Computed values

According to rVV10, Ca₂HfTiSb₄ in P2/m has a calculated energy band gap of 0.00 eV.
At the TM level, orthorhombic germanium selenide shows a calculated direct gap E_g,dir of 0.913 eV. In the lab, it shows a smallest direct gap of 1.21 eV (orthorhombic layered, 300 K, photoreflectance).
At the LDA level, CaCuO2 in P4/mmm shows a density of states within about 0.2 eV of the Fermi energy of 0.170 states/eV per atom and a ⟨v_F⟩ of 6.810 10⁵ m/s.
According to HSE06, CdZn₅S₃Te₃ in P3m1 (lattice fixed to that of MgZn₅S₃Te₃) has a calculated direct gap E_g,dir of 0.642 eV.